DFT results

With r2SCAN+D3(BJ), we obtain for BaAuIn3 in I4mm a cell volume per atom of 27.3 Å3/atom.

Calculations on a neutral vacancy on the K sublattice (VK) in CuAgK2F6 in I4/mmm (30-site supercell) with r²SCAN (remark: doubtful: the cells may differ in a second way, such as a distortion that only some of them made, so their differences needn't come from the stated change) yield a density of electronic states g(E) within roughly 0.4 eV on either side of the Fermi level of 0.295 states/eV per atom.

Calculations on Bi substituting for vanadium (Bi_{V}) in ilmenite-type VCuO3 in R-3 (substitution level 1/8) with GGA-PBEsol yield a theoretical widest DOS gap near the Fermi level EF of 0.540 eV and a theoretical energy of the lowest unoccupied state relative to the highest occupied state of 0.000 eV.

Calculations on Br substituting for S (BrS) in SnHgCu2S2Se2 in C2 (substitution level 1/8) with MS-B86bl yield a theoretical energy of the lowest unoccupied state relative to the highest occupied state of 0.000 eV.

Calculations on a sheet of SrI2 in R-3m (2 layers) with HSE06+D3 yield a mean nearest-neighbour distance of 3.295 angstrom, a thickness between the outermost atoms of 10.71 angstrom and a mean interlayer spacing ⟨d⟩ of 7.148 angstrom.

Measurements on BiCoO3 (tetragonal perovskite, P4mm) find a band gap of 1.7 eV (powder, soft X-ray emission and absorption). Calculations on BiCoO3 in Pnma with r2SCAN+rVV10 yield a theoretical VBM–CBM gap of 0.40 eV.

Calculations on Mg8AuAl2 in Immm with HSE (remark: doubtful: it includes the strain energy of another functional's geometry) yield a ΔEf of -0.12 eV per atom.

With HSE, we obtain for Sn6Au2NiPd in P21/c a density of electronic states g(E) within roughly 0.4 eV on either side of the Fermi level of 0.334 states/eV per atom.